formula; space group; case; functional; remark; result; observed
Hf2Zr2S3Se5; P3m1; +1.5% biaxial strain in the (0001) plane; r2SCAN+D3(BJ); -; "lattice constant a 3.779 angstrom; c lattice constant 24.11 angstrom; density 5.737 g/cm^3; mean nearest-neighbour (NN) spacing 2.627 angstrom; smallest first-neighbour distance of hafnium 2.561 angstrom; maximum first-shell Hf–neighbour separation r_max 2.687 angstrom"; -
ZrHf2SSe5; P3m1, trigonal; -; r2SCAN+rVV10; -; average volume per atom 24.9 Å³/atom; -
TiNbGe (titanium niobium germanide); Pmmn, orthorhombic; -; BEEF-vdW; doubtful: it includes the strain energy of another functional's geometry; formation enthalpy -0.45 eV per atom; -
ReAlB4 (rhenium aluminum boride); P6/mmm, hexagonal; -; PBEsol; -; "D(E) averaged from about 0.2 eV below to about 0.2 eV above E_F 0.334 states/eV per atom; G_Hill 107.5 GPa; aggregate Young's modulus Y (VRH) 282.7 GPa; elastic constant C11 569.7 GPa; elastic constant C12 198.7 GPa; elastic constant C13 76.34 GPa"; -
InB6P7; Imm2, orthorhombic; -; PBEsol; without LO-TO splitting; maximum zone-center phonon frequency (no LO-TO splitting) 785 cm^-1; -
CsRbLi2S2 (cesium rubidium lithium sulfide); P4mm, tetragonal; -; r2SCAN+D3(BJ)-ATM; -; calculated direct gap E_g,dir 3.306 eV; -
1T-NbTe2; P-3m1; -1.5% uniaxial strain along [1-100]; rVV10; -; "D(E) averaged from about 0.2 eV below to about 0.2 eV above E_F 0.716 states/eV per atom; average band velocity magnitude at E_F 4.135 10⁵ m/s; strain energy 1.559 meV per atom; uniaxial stress (tension positive) -1.238 GPa"; -
ZrZnIn2; P4/mmm; at 1.5 GPa; PBEsol; -; "D(E) averaged from about 0.2 eV below to about 0.2 eV above E_F 0.253 states/eV per atom; average band velocity magnitude at E_F 8.541 10⁵ m/s"; -
TaWN (tantalum tungsten nitride); P4/nmm, tetragonal; -; r²SCAN; -; electron-phonon resistivity at 300 K 13.7 uOhm cm; -
4H-ZnS; -; under uniaxial strain of -0.5% in the [0001] direction; GLLB-SC; doubtful: the result may owe much to the strain of another method's geometry; calculated direct gap E_g,dir 3.574 eV; unstrained ZnS (4H, P63mc): band gap = 3.85 eV
Ti4O (titanium oxide); Pm-3m, cubic; -; PBEsol; -; average volume per atom 13.9 Å³/atom; -
Ba2MgTeO6; Fm-3m; -; LDA; doubtful: it includes the strain energy of another functional's geometry; formation enthalpy -2.67 eV per atom; -
ZnTe (zinc telluride); P63mc, hexagonal; -; Stillinger-Weber (force field); -; average volume per atom 28.4 Å³/atom; ZnTe (F-43m): volume = 28.22 Å³/atom (diffraction)
Zr3CN2; Cm; -; PBEsol; -; "longitudinal wave velocity of the polycrystalline aggregate 7.045 km/s; transverse elastic wave velocity in the polycrystal 3.630 km/s; Debye temperature (elastic) 522.3 K"; -
Sc4PAsBiSb; P2/m, monoclinic; -; BEEF-vdW; -; D(E) averaged from about 0.4 eV below to about 0.4 eV above E_F 0.322 states/eV per atom; -
stishovite (SiO2); -; -; PBEsol+D3; -; calculated electronic band gap 5.53 eV; optical gap = 8.75 eV (single crystal, 290 K, optical absorption threshold)
CsAlS2 (cesium aluminum sulfide); C2/c, monoclinic; under uniaxial strain of +0.8% in the [010] direction; r²SCAN; -; average volume per atom 31.4 Å³/atom; -
WRuCoPt intermetallic; Pmmm, orthorhombic; -; PBEsol+SOC; -; "D(E) averaged from about 0.2 eV below to about 0.2 eV above E_F 0.782 states/eV per atom; largest atomic spin magnetic moment 0.473 Bohr magnetons; largest absolute orbital contribution to an atom's magnetic moment 0.008 Bohr magnetons"; -
Ti2Si (titanium silicide); P4/nmm, tetragonal; -; r²SCAN; -; "ρ_ab (phonon-limited, 300 K) 38.01 uOhm cm; c-axis ρ_e-ph at 300 K 75.43 uOhm cm; dimensionless electron–phonon coupling λ_el-ph 0.544; electronic MFP λ_e (T = 300 K) 3.077 nm"; -
Mn2CoIn intermetallic; F-43m, cubic; (111)-plane biaxial strain: -1.5%, cell clamped out of plane; PBEsol; not the ground state; lowest q = 0 optical phonon frequency ν_opt (minus sign if imaginary) 160.2 cm^-1; -
Rh2PdZn3 intermetallic; P4/mmm, tetragonal; (100) plane strained biaxially by +0.5%; PBEsol; without LO-TO splitting; maximum zone-center phonon frequency (no LO-TO splitting) 230 cm^-1; -
Al4AsTe3; I4/mmm; -; PBEsol; -; formation enthalpy -0.21 eV per atom; -
BaSrBiVO6; R3, rhombohedral; -; PBEsol; -; average volume per atom 14.5 Å³/atom; -
Al6Ge5 (aluminum germanide); R-3c, rhombohedral; -; PBEsol; -; lowest q = 0 optical phonon frequency ν_opt (minus sign if imaginary) 45.44 cm^-1; -
KGaS2 (potassium gallium sulfide); I4/mcm, tetragonal; -; PET-MAD-S 1.6 (machine-learned potential); -; "elastic constant C44 17.43 GPa; Poisson's ratio (Voigt–Reuss–Hill average) 0.223; longitudinal wave velocity of the polycrystalline aggregate 4.419 km/s; transverse elastic wave velocity in the polycrystal 2.637 km/s; Debye temperature (elastic) 304.7 K"; -
Re3SnS6Se2; P3m1, trigonal; -; r2SCAN+D3(BJ); -; average volume per atom 19.9 Å³/atom; -
body-centered tetragonal ZnO; -; under uniaxial strain of +0.8% in the [001] direction; GLLB-SC; -; calculated direct gap E_g,dir 2.383 eV; unstrained ZnO (wurtzite, P63mc): band gap = 3.2 eV
Mg3HgO4 (magnesium mercury oxide); Pmmm, orthorhombic; -; BLYP+D3; -; calculated electronic band gap 0.36 eV; -
Be2Cd3STe4; Imm2, orthorhombic; -; MACE-MPA-0 (machine-learned potential); -; "transverse elastic wave velocity in the polycrystal 1.867 km/s; Debye temperature (elastic) 204.5 K"; -
CMo2; P-3m1, trigonal; -; PET-OMat-S (machine-learned potential); -; average volume per atom 12.6 Å³/atom; -
Ga4BiSb3 (gallium bismuth antimonide); I4mm, tetragonal; -; r2SCAN+D3(BJ); doubtful: it relaxed to a cell whose proportions differ from the given one's by over 8%; "D(E) averaged from about 0.2 eV below to about 0.2 eV above E_F 0.272 states/eV per atom; G_Hill 9.49 GPa; aggregate Young's modulus Y (VRH) 25.88 GPa; elastic constant C11 62.33 GPa; elastic constant C12 31.50 GPa; elastic constant C13 27.25 GPa"; -
NbNi2 intermetallic; Immm, orthorhombic; (001)-plane biaxial strain: +3.6%, cell clamped out of plane; MS1; -; "D(E) averaged from about 0.2 eV below to about 0.2 eV above E_F 0.729 states/eV per atom; average band velocity magnitude at E_F 3.502 10⁵ m/s; strain energy 45.13 meV per atom; average in-plane stress (σ_xx + σ_yy)/2 (tensile > 0) 14.72 GPa"; -